Simulation summary

compound  symmetry  case  method  incompressibility [GPa]  observed
ordered Zr$_{1.5}$Hf$_{1.5}$N$_4$  Imm2, #44  -  PET-MAD-S 1.6 (machine-learned potential)  220  -
Hg$_6$S$_5$Se  P3m1, #156  -  Stillinger-Weber (force field)  65  -
Li$_2$InBi  Fm-3m, #225  at 2 GPa  PBEsol  45  -
ordered ZrCoAs$_{0.5}$Sb$_{0.5}$  R3m, #160  -  PBE  142  -
Sc2Nb2AuAg  P-1  P-1 order  PET-OMat-S (machine-learned potential)  102  -
ScYAl$_2$O$_6$  R3, #146  -  MACE-MPA-0 (machine-learned potential)  177  -
WO3  P4/nmm  -  PBEsol  175  WO3 (P21/c): bulk modulus = 27 GPa
epsilon-FeSi  P213  -  MACE-MPA-0 (machine-learned potential)  186  bulk modulus = 178 GPa (X-ray diffraction in a diamond anvil cell)
spinel NiIn$_2$S$_4$  -  -  PBEsol  68  -
Ga$_3$NPAs  P3m1, #156  on the lattice of Al3NPAs  PBEsol  99  -
TiCr4C5  R-3m  -  PET-OMat-S (machine-learned potential)  267  -
KScNb2O6  P4/mmm  -  PBEsol  195  -